Calculated properties

FeCoNiAl (P4mm, No. 99) by MACE-MPA-0 (machine-learned potential) -> V/N 11.8 Å3/atom
In₂SSe₂ (P3m1, No. 156), pressure: 1.5 GPa by MACE-MPA-0+D3(BJ) (machine-learned potential) -> V/N 23.3 Å3/atom
TaVS₅ (I4mm, No. 107), pressure: 4 GPa by GGA-PBEsol -> V/N 28.8 Å3/atom
ordered GaP₀.₅Sb₀.₅ (R3m, No. 160), biaxially strained by -3.6% in the (112̄0) plane by GGA-PBE -> V/N 24.1 Å3/atom
orthorhombic PtSi (Pnma) by r²SCAN+rVV10 -> V/N 15.0 Å3/atom; vs measured: volume 14.79 Å³/atom (diffraction)
hexagonal cesium magnesium chloride (P6₃/mmc, No. 194) by LDA -> V/N 25.3 Å3/atom
Ba₂PbSnO₆ (P4/mmm, No. 123), +0.5% strain applied along the [110] axis by GGA-PBEsol -> V/N 14.9 Å3/atom
CoNi₃Sn₄ (P2/m, No. 10) by GGA-PBE -> V/N 17.7 Å3/atom
BaTaO3 (Pm-3m) by r²SCAN -> V/N 13.7 Å3/atom
Mg₂Cu₂SiGeO₈ (Imm2, No. 44), biaxially strained by +2.4% in the (100) plane by GGA-PBEsol -> V/N 10.1 Å3/atom
α-sodium disulfide by GGA-PBE -> V/N 22.9 Å3/atom; vs measured: NaS (R-3m): volume 26.23 Å³/atom (diffraction)
ordered Si₂.₅Ge₀.₅N₄ (Cc, No. 9) by GGA-PBE -> V/N 11.0 Å3/atom
GaB2P3 (Cmc21), +2.4% biaxial strain in the (100) plane by CHGNet 0.3.0 (machine-learned potential) -> V/N 14.6 Å3/atom
K₂TaBiO₆ (Fm3̄m, No. 225) by MACE-MPA-0 (machine-learned potential) -> V/N 14.3 Å3/atom
CdZn₅S₅Se (P3m1, No. 156) by revPBE+D3(BJ) -> V/N 20.6 Å3/atom
Sr3HfTi2O9 (P-3m1), +3% biaxial strain in the (0001) plane by MACE-MPA-0 (machine-learned potential) -> V/N 13.4 Å3/atom
lithium formate monohydrate (LiCH₃O₃), biaxially strained by -1.5% in the (001) plane by MACE-MPA-0+D3(BJ) (machine-learned potential) -> V/N 9.8 Å3/atom
HfTiZr₂O₈ (I4̄2m, No. 121), -1.5% strain applied along the [001] axis by GGA-PBE -> V/N 11.1 Å3/atom
CuPt-ordered GaP₀.₅As₀.₅ (R3m, No. 160), biaxially strained by +2.25% in the (0001) plane by PET-MAD-S 1.6 (machine-learned potential) -> V/N 22.3 Å3/atom
HfNi₂Si₂ (I4/mmm, No. 139) by r²SCAN -> V/N 13.3 Å3/atom
NaCl-type strontium telluride, biaxially strained by -1.6% in the (001) plane by r²SCAN -> V/N 36.7 Å3/atom
MnFe2Ni9 (Cmmm), at 3 GPa by GGA-PBEsol -> V/N 10.5 Å3/atom
ordered Hf₀.₂₅Ti₀.₇₅O₂ (Cmmm, No. 65), biaxially strained by +1% in the (001) plane by SevenNet-l3i5 (machine-learned potential) -> V/N 11.3 Å3/atom
ordered Sn₀.₅Si₀.₅O₂ (Pmn2₁, No. 31) by LDA -> V/N 9.8 Å3/atom